Simulation summary

Ti2CdSi in Imma
functional: DFT (PBEsol)
energy of formation: -0.3 eV/atom

Ag3Cu3SnSb in Pmm2
functional: DFT (PBEsol)
density of states within about 0.2 eV of the Fermi level: 0.218 states/eV per atom

HfW3C2 in P6_3/mmc
functional: LAK
remark: doubtful: it includes the strain energy of another functional's geometry
energy of formation: 0.2 eV/atom

ordered ZnS0.5Se0.5 in P3m1, (0001) in-plane biaxial strain of +0.5%
functional: DFT (PBE)
remark: without LO-TO splitting
top optical phonon: 283 cm-1

Ti4CN3 in Cmmm
functional: PW91
density of states within about 0.2 eV of the Fermi level: 0.375 states/eV per atom

ordered ReS1.5Te0.5 in P3m1
functional: DFT (PBEsol)
net moment: 0.1 μB/atom

PtInSn in P4/mmm
functional: DFT (r2SCAN)
density of states within about 0.4 eV of the Fermi level: 0.320 states/eV per atom

ScCo3P2 in P6/mmm, under +2.4% shear between [1-100] and [0001]
functional: PET-OMat-S (machine-learned potential)
energy relative to the unstrained cell: 1.732 meV/atom
shear stress: 1.812 GPa

BiSbS3, sheet, +1.5% biaxial strain in its plane
functional: SCAN
remark: doubtful
hole mass (harmonic mean over directions): 1.162 m_e

wurtzite tin carbide in P6_3mc, (0001) in-plane biaxial strain of +0.75%
functional: DFT (PBE)
remark: without LO-TO splitting
top optical phonon: 608 cm-1

La3Al3N2O6 in Cm
functional: DFT (PBEsol)
volume: 15 Å³/atom

manganese bismuth (MnBi) in P6_3/mmc, at 6 GPa
functional: MACE-MPA-0 (machine-learned potential)
volume: 21 Å³/atom
observed: MnBi (P63/mmc) at ambient pressure: volume = 24.50 Å³/atom (diffraction)

MoTa2VO8 in Cm, (001) in-plane biaxial strain of +0.5%
functional: DFT (r2SCAN)
density of states within about 0.4 eV of the Fermi level: 0.193 states/eV per atom
spin polarisation near the Fermi level: -3.76 %
largest spin moment on one atom: 1.631 μB

trigonal tellurium in P3_121, uniaxial strain ε = -0.75% along [11-20]
functional: DFT (LDA)
lowest optical phonon at the zone centre (negative if imaginary): 78.60 cm⁻¹

In2GaAlS6 in R3, at 1 GPa
functional: DFT (PBE)
volume: 20 Å³/atom

ScNbS4 in P2/m, (100) in-plane biaxial strain of +2.25%
functional: DFT (PBEsol)
density of states within about 0.2 eV of the Fermi level: 0.127 states/eV per atom